{"formula": "tungsten selenide (WSe2)", "sg": "No. 166", "experimental value": "WSe2 (P63/mmc): volume 20.26 Å³/atom (diffraction)", "xc": "optB88-vdW", "volume [Å³/atom]": 21.3}
{"formula": "R-Nb2O5", "sg": "No. 12", "case": "uniaxial [001] strain of -2%", "experimental value": "unstrained Nb2O5 (C2/m): volume 14.64 Å³/atom (diffraction)", "xc": "HSE06", "volume [Å³/atom]": 13.7}
{"formula": "hafnium ruthenium boride (HfRu2B2)", "sg": "No. 139", "xc": "HSE06", "volume [Å³/atom]": 12.0}
{"formula": "Ba-Sr-Mg compound BaSrMg4", "sg": "No. 44", "xc": "r2SCAN", "volume [Å³/atom]": 34.6}
{"formula": "lithium cadmium gallium telluride (LiCd2GaTe4)", "sg": "No. 121", "xc": "HSE06", "volume [Å³/atom]": 32.7}
{"formula": "Sr2AgAuCo2Si4", "sg": "No. 21", "xc": "HSEsol", "volume [Å³/atom]": 18.2}
{"formula": "Ba3MoO6", "sg": "C2/m", "case": "+1% biaxial strain in the (010) plane", "xc": "PET-MAD-S 1.6 (machine-learned potential)", "volume [Å³/atom]": 17.0}
{"formula": "cesium aluminum oxide (CsAlO2)", "sg": "No. 141", "experimental value": "CsAlO2 (Fd-3m): volume 16.60 Å³/atom (diffraction)", "xc": "rVV10", "volume [Å³/atom]": 17.2}
{"formula": "PbNbP2O8", "sg": "No. 12", "xc": "HISS", "volume [Å³/atom]": 13.8}
{"formula": "AlBP2", "sg": "R3m", "case": "at 6 GPa", "xc": "PET-OMAD-S (machine-learned potential)", "volume [Å³/atom]": 15.0}
{"formula": "SbSI", "sg": "No. 12", "experimental value": "SbSI (Pnma): volume 29.73 Å³/atom (diffraction)", "xc": "r2SCAN+D3(BJ)", "volume [Å³/atom]": 30.6}
{"formula": "Ni4Sn5Ge3", "sg": "P-43m", "xc": "MACE-MPA-0 (machine-learned potential)", "volume [Å³/atom]": 19.0}
{"formula": "Cd2SeTe", "sg": "I-42d", "xc": "SevenNet-0 (machine-learned potential)", "volume [Å³/atom]": 33.0}
{"formula": "SnSi2Ge3", "sg": "No. 119", "case": "uniaxial [001] strain of +1%", "xc": "r2SCAN-L", "volume [Å³/atom]": 23.9}
{"formula": "BaAu2ZnGa", "sg": "I-4m2", "xc": "PET-OMat-S (machine-learned potential)", "volume [Å³/atom]": 23.8}
{"formula": "Ta2GaC", "sg": "R3m", "xc": "HSE06", "volume [Å³/atom]": 14.1}
{"formula": "yttrium silver selenide (YAgSe2)", "sg": "No. 12", "case": "(010) biaxial strain, ε = -0.5%", "xc": "SevenNet-l3i5 (machine-learned potential)", "volume [Å³/atom]": 26.2}
{"formula": "rhombohedral BaTiO3", "sg": "R3m", "case": "-1.6% uniaxial strain along [1-100]", "experimental value": "unstrained BaTiO3 (R3m): volume 12.84 Å³/atom (diffraction)", "xc": "rigid-ion Morse (force field)", "volume [Å³/atom]": 12.7}
{"formula": "Nb-Mo-Rh compound Nb2MoRh", "sg": "No. 225", "xc": "MS2", "volume [Å³/atom]": 16.3}
{"formula": "Ag-Sn compound AgSn5", "sg": "No. 65", "xc": "BEEF-vdW", "remark": "doubtful: it relaxed to a cell whose proportions differ from the given one's by over 8%", "volume [Å³/atom]": 27.1}
{"formula": "gold silver chloride (AuAgCl6)", "sg": "No. 148", "case": "(0001) biaxial strain, ε = -1%", "xc": "CHGNet 0.3.0 (machine-learned potential)", "volume [Å³/atom]": 24.4}
{"formula": "gallium bromide (GaBr2)", "sg": "No. 12", "xc": "r2SCAN+D3(BJ)", "volume [Å³/atom]": 32.1}
{"formula": "In3Al3NP5", "sg": "No. 156", "case": "at 4.5 GPa", "xc": "PET-OMat-S (machine-learned potential)", "volume [Å³/atom]": 20.7}
{"formula": "zirconium gold boride (Zr2AuB2)", "sg": "No. 65", "xc": "r2SCAN", "volume [Å³/atom]": 14.3}